First-principles data

HSE06@PBE gives a nanosheet of Hf2S2Se4Zr (uniaxial strain ε_yy = +0.75%, y in-plane and ⊥ shortest lattice vector) a computed E_g (direct) of 2.469 eV.

r2SCAN predicts that a sheet of PbO (+1.2% uniaxial strain in its plane, at right angles to a shortest lattice vector) has an EA of 1.81 eV.

HSE06@PBE predicts that cubic AlLaO3 in Pm-3m, no. 221 (-2.25% equibiaxial strain in (001)) has a computed E_g (direct) of 5.027 eV. In the lab, unstrained AlLaO3 (R-3c) shows a band gap of 5.6 eV (single crystal, optical measurement).

rev-vdW-DF2 gives WMoSe4 in P-6m2 (at 4.5 GPa) an a of 3.255 Å, a c-axis lattice parameter of 12.46 Å, a volumetric mass density of 8.646 g/cm³, an average nearest-neighbour interatomic distance of 2.524 Å and a mean distance d_avg of the 3 nearest atoms from the Se site of 2.524 Å.

PBEsol predicts that monoclinic NiSi4Ti in P2/c, no. 13 (P = 5 GPa) has a density of states within about 0.4 eV of the Fermi energy of 0.344 states/eV per atom.

PBE predicts that a sheet of B3P2N has an ionization energy of 4.59 eV.

r2SCAN gives monoclinic CoNi2Ru in Cc, no. 9 (ε_[100] = -1.2%, uniaxial) a density of states within about 0.2 eV of the Fermi energy of 1.058 states/eV per atom, a spin polarization P close to the Fermi level of -40.30 % and a highest spin moment of any atom of 1.975 μ_B.

PBE+D3(BJ) gives rhombohedral AsGa2In2Sb3 in R3m, no. 160 a computed band gap of 0.00 eV.